Computed values

MoO<sub>12</sub>Sc<sub>6</sub> (R-3) by Boltzmann equation in r2SCAN → relative coherence contribution to the lattice thermal conductivity at room temperature (BTE, r2SCAN) 18.56 %, anisotropy factor κ<sub>lat</sub>(max)/κ<sub>lat</sub>(min) at room temperature from the BTE with the r2SCAN meta-GGA 1.37, lowest directional κ<sub>L</sub> at room temperature (r2SCAN) 4.40 W/(m·K), mean relative phonon linewidth at room temperature (BTE, r2SCAN) 3.36 %, Tr(κ<sub>L</sub>)/3 at room temperature from DFT (r2SCAN) and the Boltzmann transport equation 4.95 W/(m·K)
Cu<sub>2</sub>Se<sub>3</sub>Te (Cc) by Boltzmann equation in r2SCAN → relative coherence contribution to the lattice thermal conductivity at room temperature (BTE, r2SCAN) 18.56 %, anisotropy factor κ<sub>lat</sub>(max)/κ<sub>lat</sub>(min) at room temperature from the BTE with the r2SCAN meta-GGA 1.37, lattice thermal conductivity along the least conductive direction at room temperature (BTE, r2SCAN) 0.82 W/(m·K), mean relative phonon linewidth at room temperature (BTE, r2SCAN) 7.95 %, r2SCAN direction-averaged lattice thermal conductivity κ<sub>L</sub> at room temperature 0.921 W/(m·K)
zinc-blende GeSi (F-43m) by Boltzmann equation in r2SCAN → relative coherence contribution to the lattice thermal conductivity at room temperature (BTE, r2SCAN) 0.00 %, anisotropy factor κ<sub>lat</sub>(max)/κ<sub>lat</sub>(min) at room temperature from the BTE with the r2SCAN meta-GGA 1.00, lattice thermal conductivity along the least conductive direction at room temperature (BTE, r2SCAN) 135.14 W/(m·K), mean relative phonon linewidth at room temperature (BTE, r2SCAN) 0.20 %, r2SCAN direction-averaged lattice thermal conductivity κ<sub>L</sub> at room temperature 135.1 W/(m·K)
ilmenite-type AsLiO<sub>3</sub> by Boltzmann equation in r2SCAN+rVV10 → relative coherence contribution to the lattice thermal conductivity at room temperature (BTE, r2SCAN) 1.75 %, anisotropy factor κ<sub>lat</sub>(max)/κ<sub>lat</sub>(min) at room temperature from the BTE with the r2SCAN meta-GGA 3.61, lattice thermal conductivity along the least conductive direction at room temperature (BTE, r2SCAN) 8.14 W/(m·K), mean relative phonon linewidth at room temperature (BTE, r2SCAN) 1.40 %, direction-averaged lattice thermal conductivity κ<sub>L</sub> at room temperature from dispersion-corrected r2SCAN 22.3 W/(m·K)
Ca3Te2S (C2/c) by Boltzmann equation in r2SCAN+rVV10 → relative coherence contribution to the lattice thermal conductivity at room temperature (BTE, r2SCAN) 10.92 %, anisotropy factor κ<sub>lat</sub>(max)/κ<sub>lat</sub>(min) at room temperature from the BTE with the r2SCAN meta-GGA 1.23, lattice thermal conductivity along the least conductive direction at room temperature (BTE, r2SCAN) 2.02 W/(m·K), mean relative phonon linewidth at room temperature (BTE, r2SCAN) 5.47 %, Tr(κ<sub>L</sub>)/3 at room temperature from DFT (r2SCAN) and the Boltzmann transport equation 2.19 W/(m·K), average lattice thermal conductivity at room temperature for a grain size of 20 nm (r2SCAN+rVV10) 0.919 W/(m·K)
O6SiSrTe (P312, #149) by Boltzmann equation in r2SCAN → relative coherence contribution to the lattice thermal conductivity at room temperature (BTE, r2SCAN) 1.59 %, anisotropy factor κ<sub>lat</sub>(max)/κ<sub>lat</sub>(min) at room temperature from the BTE with the r2SCAN meta-GGA 2.04, lattice thermal conductivity along the least conductive direction at room temperature (BTE, r2SCAN) 6.29 W/(m·K), mean relative phonon linewidth at room temperature (BTE, r2SCAN) 0.94 %, r2SCAN direction-averaged lattice thermal conductivity κ<sub>L</sub> at room temperature 10.7 W/(m·K)
sulvanite-type Cu<sub>3</sub>Se<sub>4</sub>Ta (P-43m) by Boltzmann equation in r2SCAN+rVV10 → relative coherence contribution to the lattice thermal conductivity at room temperature (BTE, r2SCAN) 1.48 %, anisotropy factor κ<sub>lat</sub>(max)/κ<sub>lat</sub>(min) at room temperature from the BTE with the r2SCAN meta-GGA 1.00, lattice thermal conductivity along the least conductive direction at room temperature (BTE, r2SCAN) 6.29 W/(m·K), mean relative phonon linewidth at room temperature (BTE, r2SCAN) 1.84 %, Tr(κ<sub>L</sub>)/3 at room temperature from DFT (r2SCAN) and the Boltzmann transport equation 6.29 W/(m·K)
Bi<sub>2</sub>S<sub>3</sub>Sb<sub>2</sub> (R-3m) by Boltzmann equation in r2SCAN+rVV10 → relative coherence contribution to the lattice thermal conductivity at room temperature (BTE, r2SCAN) 8.00 %, mode-averaged phonon linewidth normalized by frequency at room temperature in r2SCAN with van der Waals corrections 3.5 %
CaGd<sub>4</sub>O<sub>7</sub> (P-1) by Boltzmann equation in r2SCAN → relative coherence contribution to the lattice thermal conductivity at room temperature (BTE, r2SCAN) 20.95 %, mean relative phonon linewidth at room temperature (BTE, r2SCAN) 2.69 %
Al2(CN2)3 (R-3c) by Boltzmann equation in r2SCAN → relative coherence contribution to the lattice thermal conductivity at room temperature (BTE, r2SCAN) 4.76 %, anisotropy factor κ<sub>lat</sub>(max)/κ<sub>lat</sub>(min) at room temperature from the BTE with the r2SCAN meta-GGA 1.50, lowest directional κ<sub>L</sub> at room temperature (r2SCAN) 12.6 W/(m·K), mean relative phonon linewidth at room temperature (BTE, r2SCAN) 1.11 %, Tr(κ<sub>L</sub>)/3 at room temperature from DFT (r2SCAN) and the Boltzmann transport equation 14.68 W/(m·K)
SbSeSi (P-1) by Boltzmann equation in r2SCAN+rVV10 → relative coherence contribution to the lattice thermal conductivity at room temperature (BTE, r2SCAN) 0.98 %, anisotropy factor κ<sub>lat</sub>(max)/κ<sub>lat</sub>(min) at room temperature from the BTE with the r2SCAN meta-GGA 10.05, lattice thermal conductivity along the least conductive direction at room temperature (BTE, r2SCAN) 0.96 W/(m·K), mean relative phonon linewidth at room temperature (BTE, r2SCAN) 0.93 %, direction-averaged lattice thermal conductivity κ<sub>L</sub> at room temperature from dispersion-corrected r2SCAN 4.54 W/(m·K)
Al<sub>2</sub>F<sub>2</sub>O<sub>4</sub>Sn (Pnma) by Boltzmann equation in r2SCAN → relative coherence contribution to the lattice thermal conductivity at room temperature (BTE, r2SCAN) 6.52 %, anisotropy factor κ<sub>lat</sub>(max)/κ<sub>lat</sub>(min) at room temperature from the BTE with the r2SCAN meta-GGA 1.17, lattice thermal conductivity along the least conductive direction at room temperature (BTE, r2SCAN) 7.92 W/(m·K), mean relative phonon linewidth at room temperature (BTE, r2SCAN) 1.15 %, r2SCAN direction-averaged lattice thermal conductivity κ<sub>L</sub> at room temperature 8.42 W/(m·K)
Ge<sub>2</sub>Te<sub>3</sub> (P-31m) by Boltzmann equation in r2SCAN+rVV10 → relative coherence contribution to the lattice thermal conductivity at room temperature (BTE, r2SCAN) 6.17 %, mode-averaged phonon linewidth normalized by frequency at room temperature in r2SCAN with van der Waals corrections 2.6 %
Zn3Ta2O8 (C2/c) by Boltzmann equation in r2SCAN → relative coherence contribution to the lattice thermal conductivity at room temperature (BTE, r2SCAN) 6.99 %, anisotropy factor κ<sub>lat</sub>(max)/κ<sub>lat</sub>(min) at room temperature from the BTE with the r2SCAN meta-GGA 1.29, lattice thermal conductivity along the least conductive direction at room temperature (BTE, r2SCAN) 4.99 W/(m·K), mean relative phonon linewidth at room temperature (BTE, r2SCAN) 2.10 %, Tr(κ<sub>L</sub>)/3 at room temperature from DFT (r2SCAN) and the Boltzmann transport equation 5.60 W/(m·K), average lattice thermal conductivity at room temperature for a grain size of 20 nm (r2SCAN) 1.87 W/(m·K)
As<sub>2</sub>CaSr<sub>2</sub> (Ibam) by Boltzmann equation in r2SCAN+rVV10 → relative coherence contribution to the lattice thermal conductivity at room temperature (BTE, r2SCAN) 11.28 %, κ<sub>L</sub>,max/κ<sub>L</sub>,min (r2SCAN+vdW, 300 K) 1.34, minimum over directions of the lattice thermal conductivity (LTC) at room temperature using r²SCAN with a dispersion correction 1.35 W/(m·K), mode-averaged phonon linewidth normalized by frequency at room temperature in r2SCAN with van der Waals corrections 2.9 %, Tr(κ<sub>L</sub>)/3 at room temperature from DFT (r2SCAN) and the Boltzmann transport equation 1.62 W/(m·K)
Lu<sub>2</sub>O<sub>6</sub>W (P2/c) by Boltzmann equation in r2SCAN → relative coherence contribution to the lattice thermal conductivity at room temperature (BTE, r2SCAN) 9.65 %, anisotropy factor κ<sub>lat</sub>(max)/κ<sub>lat</sub>(min) at room temperature from the BTE with the r2SCAN meta-GGA 1.30, lattice thermal conductivity along the least conductive direction at room temperature (BTE, r2SCAN) 4.38 W/(m·K), r2SCAN average phonon linewidth-to-frequency ratio at room temperature 2.0 %, r2SCAN direction-averaged lattice thermal conductivity κ<sub>L</sub> at room temperature 5.1 W/(m·K)
γ-Ca<sub>2</sub>GeO<sub>4</sub> by Boltzmann equation in r2SCAN → relative coherence contribution to the lattice thermal conductivity at room temperature (BTE, r2SCAN) 5.39 %, anisotropy factor κ<sub>lat</sub>(max)/κ<sub>lat</sub>(min) at room temperature from the BTE with the r2SCAN meta-GGA 1.57, lowest directional κ<sub>L</sub> at room temperature (r2SCAN) 5.14 W/(m·K), mean relative phonon linewidth at room temperature (BTE, r2SCAN) 1.57 %, Tr(κ<sub>L</sub>)/3 at room temperature from DFT (r2SCAN) and the Boltzmann transport equation 7.06 W/(m·K); vs experimental value: Ca2GeO4 (cunyite, Pnma): thermal conductivity 0.03 W/(cm K) (298 K, Cr4+-doped laser crystal)
SeTeZr (P3m1) by Boltzmann equation in r2SCAN+rVV10 (remark: relaxed again to a c axis 7% shorter than its try's) → relative coherence contribution to the lattice thermal conductivity at room temperature (BTE, r2SCAN) 0.69 %, mean relative phonon linewidth at room temperature (BTE, r2SCAN) 1.46 %
Sr3(BO3)2 (R-3c) by Boltzmann equation in r2SCAN → relative coherence contribution to the lattice thermal conductivity at room temperature (BTE, r2SCAN) 37.46 %, ratio of the largest to the smallest principal lattice thermal conductivity at room temperature calculated with r2SCAN 1.09, lowest directional κ<sub>L</sub> at room temperature (r2SCAN) 1.21 W/(m·K), r2SCAN average phonon linewidth-to-frequency ratio at room temperature 4.5 %, Tr(κ<sub>L</sub>)/3 at room temperature from DFT (r2SCAN) and the Boltzmann transport equation 1.28 W/(m·K)
C<sub>2</sub>PtRb<sub>2</sub> (P-3m1) by Boltzmann equation in r2SCAN → relative coherence contribution to the lattice thermal conductivity at room temperature (BTE, r2SCAN) 1.86 %, anisotropy factor κ<sub>lat</sub>(max)/κ<sub>lat</sub>(min) at room temperature from the BTE with the r2SCAN meta-GGA 11.49, lattice thermal conductivity along the least conductive direction at room temperature (BTE, r2SCAN) 1.44 W/(m·K), mean relative phonon linewidth at room temperature (BTE, r2SCAN) 2.38 %, Tr(κ<sub>L</sub>)/3 at room temperature from DFT (r2SCAN) and the Boltzmann transport equation 6.48 W/(m·K), average lattice thermal conductivity at room temperature for a grain size of 20 nm (r2SCAN) 3.65 W/(m·K)
CdTe<sub>2</sub>Zn (I-42d) by Boltzmann equation in r2SCAN+rVV10 → relative coherence contribution to the lattice thermal conductivity at room temperature (BTE, r2SCAN) 2.00 %, anisotropy factor κ<sub>lat</sub>(max)/κ<sub>lat</sub>(min) at room temperature from the BTE with the r2SCAN meta-GGA 1.09, lattice thermal conductivity along the least conductive direction at room temperature (BTE, r2SCAN) 5.08 W/(m·K), mean relative phonon linewidth at room temperature (BTE, r2SCAN) 1.50 %, direction-averaged lattice thermal conductivity κ<sub>L</sub> at room temperature from dispersion-corrected r2SCAN 5.38 W/(m·K); vs experimental value: Cd0.5Zn0.5Te (alloy, F-43m): thermal conductivity 2.473 W/(m K) (295 K, photopyroelectric diffusivity and effusivity)
CsPrS2 (R-3m) by Boltzmann equation in r2SCAN → relative coherence contribution to the lattice thermal conductivity at room temperature (BTE, r2SCAN) 2.07 %, anisotropy factor κ<sub>lat</sub>(max)/κ<sub>lat</sub>(min) at room temperature from the BTE with the r2SCAN meta-GGA 1.55, lowest directional κ<sub>L</sub> at room temperature (r2SCAN) 2.15 W/(m·K), mean relative phonon linewidth at room temperature (BTE, r2SCAN) 1.87 %, Tr(κ<sub>L</sub>)/3 at room temperature from DFT (r2SCAN) and the Boltzmann transport equation 2.93 W/(m·K)
Na2GeTeO6 (P-31c) by Boltzmann equation in r2SCAN → relative coherence contribution to the lattice thermal conductivity at room temperature (BTE, r2SCAN) 4.04 %, anisotropy factor κ<sub>lat</sub>(max)/κ<sub>lat</sub>(min) at room temperature from the BTE with the r2SCAN meta-GGA 3.31, lattice thermal conductivity along the least conductive direction at room temperature (BTE, r2SCAN) 3.21 W/(m·K), mean relative phonon linewidth at room temperature (BTE, r2SCAN) 1.41 %, r2SCAN direction-averaged lattice thermal conductivity κ<sub>L</sub> at room temperature 8.15 W/(m·K)
GeS<sub>2</sub> (I-42d) by Boltzmann equation in r2SCAN → relative coherence contribution to the lattice thermal conductivity at room temperature (BTE, r2SCAN) 1.01 %, anisotropy factor κ<sub>lat</sub>(max)/κ<sub>lat</sub>(min) at room temperature from the BTE with the r2SCAN meta-GGA 1.37, lattice thermal conductivity along the least conductive direction at room temperature (BTE, r2SCAN) 6.55 W/(m·K), mean relative phonon linewidth at room temperature (BTE, r2SCAN) 0.63 %, Tr(κ<sub>L</sub>)/3 at room temperature from DFT (r2SCAN) and the Boltzmann transport equation 7.36 W/(m·K)
O<sub>5</sub>SiZn<sub>2</sub> (Imm2) by Boltzmann equation in r2SCAN → relative coherence contribution to the lattice thermal conductivity at room temperature (BTE, r2SCAN) 3.79 %, anisotropy factor κ<sub>lat</sub>(max)/κ<sub>lat</sub>(min) at room temperature from the BTE with the r2SCAN meta-GGA 1.29, lowest directional κ<sub>L</sub> at room temperature (r2SCAN) 5.82 W/(m·K), mean relative phonon linewidth at room temperature (BTE, r2SCAN) 2.26 %, Tr(κ<sub>L</sub>)/3 at room temperature from DFT (r2SCAN) and the Boltzmann transport equation 6.83 W/(m·K)
CrPSe<sub>3</sub> (C2/m) by Boltzmann equation in r2SCAN+rVV10 → relative coherence contribution to the lattice thermal conductivity at room temperature (BTE, r2SCAN) 5.92 %, mode-averaged phonon linewidth normalized by frequency at room temperature in r2SCAN with van der Waals corrections 1.8 %
LaPN2 (C2/c) by Boltzmann equation in r2SCAN → relative coherence contribution to the lattice thermal conductivity at room temperature (BTE, r2SCAN) 3.60 %, anisotropy factor κ<sub>lat</sub>(max)/κ<sub>lat</sub>(min) at room temperature from the BTE with the r2SCAN meta-GGA 1.50, lattice thermal conductivity along the least conductive direction at room temperature (BTE, r2SCAN) 4.14 W/(m·K), mean relative phonon linewidth at room temperature (BTE, r2SCAN) 2.37 %, Tr(κ<sub>L</sub>)/3 at room temperature from DFT (r2SCAN) and the Boltzmann transport equation 4.85 W/(m·K)
Mg<sub>4</sub>Se<sub>5</sub>Zn (R3m) by Boltzmann equation in r2SCAN+rVV10 → relative coherence contribution to the lattice thermal conductivity at room temperature (BTE, r2SCAN) 1.00 %, anisotropy factor κ<sub>lat</sub>(max)/κ<sub>lat</sub>(min) at room temperature from the BTE with the r2SCAN meta-GGA 1.39, lattice thermal conductivity along the least conductive direction at room temperature (BTE, r2SCAN) 10.80 W/(m·K), mean relative phonon linewidth at room temperature (BTE, r2SCAN) 0.80 %, direction-averaged lattice thermal conductivity κ<sub>L</sub> at room temperature from dispersion-corrected r2SCAN 13.6 W/(m·K)
Zn3V2O8 (Cmce) by Boltzmann equation in r2SCAN → relative coherence contribution to the lattice thermal conductivity at room temperature (BTE, r2SCAN) 16.82 %, anisotropy factor κ<sub>lat</sub>(max)/κ<sub>lat</sub>(min) at room temperature from the BTE with the r2SCAN meta-GGA 1.26, lattice thermal conductivity along the least conductive direction at room temperature (BTE, r2SCAN) 3.03 W/(m·K), mean relative phonon linewidth at room temperature (BTE, r2SCAN) 3.88 %, r2SCAN direction-averaged lattice thermal conductivity κ<sub>L</sub> at room temperature 3.3 W/(m·K)
Ca<sub>2</sub>O<sub>10</sub>Si<sub>2</sub>TiZr (P-1) by Boltzmann equation in r2SCAN → relative coherence contribution to the lattice thermal conductivity at room temperature (BTE, r2SCAN) 18.20 %, anisotropy factor κ<sub>lat</sub>(max)/κ<sub>lat</sub>(min) at room temperature from the BTE with the r2SCAN meta-GGA 1.45, lattice thermal conductivity along the least conductive direction at room temperature (BTE, r2SCAN) 2.60 W/(m·K), r2SCAN average phonon linewidth-to-frequency ratio at room temperature 3.1 %, Tr(κ<sub>L</sub>)/3 at room temperature from DFT (r2SCAN) and the Boltzmann transport equation 3.29 W/(m·K)
Bi<sub>3</sub>InSe<sub>6</sub> (R3m) by Boltzmann equation in r2SCAN+rVV10 → relative coherence contribution to the lattice thermal conductivity at room temperature (BTE, r2SCAN) 17.11 %, mean relative phonon linewidth at room temperature (BTE, r2SCAN) 5.31 %, Tr(κ<sub>L</sub>)/3 at room temperature from DFT (r2SCAN) and the Boltzmann transport equation 1.00 W/(m·K)
Bi<sub>2</sub>GeO<sub>5</sub> (Cmc2<sub>1</sub>) by Boltzmann equation in r2SCAN → relative coherence contribution to the lattice thermal conductivity at room temperature (BTE, r2SCAN) 26.46 %, anisotropy factor κ<sub>lat</sub>(max)/κ<sub>lat</sub>(min) at room temperature from the BTE with the r2SCAN meta-GGA 1.77, lattice thermal conductivity along the least conductive direction at room temperature (BTE, r2SCAN) 1.07 W/(m·K), mean relative phonon linewidth at room temperature (BTE, r2SCAN) 4.68 %, r2SCAN direction-averaged lattice thermal conductivity κ<sub>L</sub> at room temperature 1.47 W/(m·K)